| crystal | space group | system | observed | functional | remark | result |
|---|---|---|---|---|---|---|
| CoPtCu2 | P4mm | - | - | r2SCAN meta-GGA | - | atomic volume 12.4 Å3/atom |
| InGaAl3Sb5 | Imm2 | (010) surface, 8.8 Å film | - | HSE06 hybrid DFT | - | IP 5.09 eV |
| HfTe | #187 | (11-20) face, film 9.2 angstroms in thickness | - | HSEsol | - | work function φ 3.71 eV |
| Cu2CdSiS4 | #121 | - | - | DFT (PBEsol) | - | lowest zone-centre optic mode frequency (negative when imaginary) 58.35 1/cm |
| TiCoNi2Al2 | #65 | - | - | EAM (force field) | - | atomic volume 13.7 Å3/atom |
| HfZrTiTeSe5 | Cm | - | - | rev-vdW-DF2 | - | DOS within ~0.4 eV of E_F 0.315 states/eV per atom; energy relative to the composition-weighted average of HfZrTiTe6 and HfZrTiSe6 in their Cm forms 8.020 meV atom⁻¹ |
| wurtz-stannite Cu2FeSiS4 | - | Ga on the Si site, 1 in every 4 substituted | - | SOGGA11 | - | total spin magnetic moment of the cell 16.92 μB; maximum local spin moment 3.254 μB |
| ZrPt2S6 | C2/m | sheet, 1 layer | - | HSE06+D3 | - | computed bandgap 2.16 eV |
| Mo2CoNi2Si4 | #164 | (11-20) face, film 7.5 angstroms in thickness | - | HSEsol | - | computed bandgap 0.00 eV |
| CrB-type NbB | - | - | - | DFT-LDA | - | DOS within ~0.2 eV of E_F 0.253 states/eV per atom; average electron speed at the Fermi level 5.520 10⁵ m/s |
| Zn2Ta3NbN8 | #166 | - | - | r2SCAN meta-GGA | doubtful: the cell and its end members may not have kept one structure | energy relative to the composition-weighted average of ZnTa2N4 and ZnNb2N4 in their Fd-3m forms 0.650 meV atom⁻¹ |
| NiAs-type IrSn | - | Mn on the Ir site, Mn doping level: 16.7% | - | r2SCAN meta-GGA | - | DOS within ~0.4 eV of E_F 0.461 states/eV per atom; spin polarisation in the vicinity of the Fermi level -16.30 %; total spin magnetic moment of the cell 3.941 μB; maximum local spin moment 3.990 μB |
| CaLa2Pd | - | (100) film, about 11 Å thick (on the ordered crystal's own axes), with Ba for the outermost Ca | - | DFT (PBEsol) | - | mean nearest-neighbor separation 2.955 Å; thickness excluding van der Waals radii 11.19 Å; distance from a substituted site to the nearest host atom in the film 3.728 Å |
| Zr3RuZn2 | #164 | Au on the Zn site, 1 in every 12 substituted | - | r2SCAN meta-GGA | - | ΔE_sub -0.30 eV |
| AgCdInS3 | #8 | (010) face, film 8.1 angstroms in thickness | - | HISS | - | computed bandgap 2.75 eV |
| ZnAs2 | #14 | (001) face, film 3.9 angstroms in thickness | bulk ZnAs2 (monoclinic, P21/c): band gap 1.05 eV (exciton optical spectroscopy) | HSE06 hybrid DFT | - | computed bandgap 1.13 eV |
| hexagonal YGaO3 | P63cm | Cu substituting for Ga, 1 in 6 | - | HSE06 hybrid DFT | - | ΔE_sub 4.35 eV |
| TiMo2RuN4 | #164 | - | - | PET-MAD-S 1.6 (machine-learned potential) | - | formation energy -0.61 eV/atom |
| Pb4SnSe5 | #71 | (100) face, film 4.3 angstroms in thickness | - | HSE06 hybrid DFT | - | computed minimum direct band gap 2.005 eV |
| antiperovskite Ni3InN | - | Al on the In site, 1 in every 8 substituted | - | r²SCAN+SOC | - | DOS within ~0.4 eV of E_F 0.386 states/eV per atom |
| La4Ag3Sn | I4/mmm | (100) surface, 13.5 Å film | - | r²SCAN+SOC | doubtful: it includes the strain energy of another functional's geometry | specific surface energy 0.80 J/m^2 |
| Ti4H7F | P-43m | - | - | SevenNet-0 (machine-learned potential) | - | highest zone-center phonon frequency of the computed cell 806.8 1/cm; energy relative to the composition-weighted average of TiH2 and TiF2 in their Fm-3m forms 27.45 meV atom⁻¹ |
| RbTlS | #156 | N on the S site, 1 in every 9 substituted | - | DFT (PBEsol) | - | ΔE_sub 4.13 eV |
| VNbMo2O10 | #99 | - | - | r²SCAN-L | - | DOS within ~0.4 eV of E_F 0.269 states/eV per atom; spin polarisation in the vicinity of the Fermi level -11.34 %; maximum local spin moment 0.769 μB |